Calculations on CuAlS2 [P-4m2] with r2SCAN yield a volume of 18.3 Å³/atom. Measurements on CuAlS2 (I-42d) find a volume of 18.38 Å³/atom (diffraction).
Calculations on ReSbO6 [R-3] with r2SCAN+rVV10 yield a volume of 11.8 Å³/atom.
With PBE, we obtain for AuBe intermetallic [Pm-3m] a volume of 13.0 Å³/atom. Experimentally, AuBe (P213) has a volume of 12.71 Å³/atom (diffraction).
Calculations on PbIO2Cl [I4mm] with rev-vdW-DF2 yield a volume of 20.3 Å³/atom.